Simulation summary

1. tetragonal Tl$_{4}$PbTe$_{3}$ (No. 140): revPBE+D3 cell volume per atom 31.7 Å³/atom; vs experiment: volume = 31.96 Å³/atom (diffraction)
2. Heusler Pd$_{2}$ZrAl (No. 225): PET-MAD (a learned potential that was trained on r2SCAN), at its own relaxed structure and not DFT's cell volume per atom 16.6 Å³/atom
3. orthorhombic dicobalt silicide: rev-vdW-DF2 cell volume per atom 10.5 Å³/atom; vs experiment: volume = 10.89 Å³/atom (diffraction)
4. hexagonal MnPtGa (No. 194): vdW-DF-cx cell volume per atom 14.5 Å³/atom; vs experiment: volume = 15.08 Å³/atom (diffraction)